the (021) Sr4GeN4 surface (C2/c, No. 15) was studied in r2SCAN, where its ionization potential equals 1.9 eV.
Within HSEsol, MgSc16Ge7Se32 (P-43m, No. 215) is found to have a ρ of 4.48 g/cc and a ΔE vs. competing phases of 83 meV per atom.
BaPb4Zr5O15 (Cm, No. 8) was studied in HSE06, where its calculated E_gap equals 4.3 eV.
the (110) AgAlO2 surface (Pna21, No. 33) was studied in r2SCAN, where its surface energy per unit area equals 1.2 J m-2.
the (10-11) PdBi surface (P63/mmc, No. 194) was studied in r2SCAN, where its work function equals 4.4 eV.
Ba5Sb2O2 (P4/mmm) was studied in r2SCAN, where its electronic contribution to the dielectric constant from r2SCAN equals 7.43.
Within r²SCAN, for its lowest face, Gd2BiN (P4/nmm, No. 129) is found to have a surface energy of 0.38 J m-2 and a work function of 3.87 eV.
Within r2SCAN, Mg3Ir3Si8 (F-43m, No. 216) is found to have an E_form of -0.5 eV per atom.
Bi3Nb12ReO36 (P1, No. 1) was studied in r2SCAN, where its modulus of rigidity equals 64 GPa and its modulus of elasticity in tension equals 155 GPa.
Within r2SCAN, the (101) Zr4PdSi surface (P4/mcc, No. 124) is found to have a work function of 3.5 eV.
Within HSE06, AlSiCN (P3m1, No. 156) is found to have a calculated minimum vertical gap between the valence and conduction bands of 4.90 eV.
The (010) surface of ScZr2Bi (Cmcm) was studied in r2SCAN, where its surface energy per unit area equals 0.7 J m-2.
The (010) surface of YO(NO3) (Pcca) was studied in band alignment in G0W0 (on r²SCAN's bands), where its ionization energy (G0W0) equals 9.61 eV and its EA (G0W0, most stable surface) equals 3.77 eV.
the (010) MgPtAl2 surface (Cmcm, No. 63) was studied in r2SCAN, where its surface energy per unit area equals 1.1 J m-2.
Within r2SCAN, the (100) Cr3GaN surface (P-4m2, No. 115) is found to have a surface energy per unit area of 1.4 J m-2.
Within r2SCAN, SrZrO3 (Cmcm, No. 63) is found to have a cell volume per atom of 14 Å³ per atom. As measured, SrZrO3 (Pnma) has a volume of 13.79 Å³/atom (diffraction).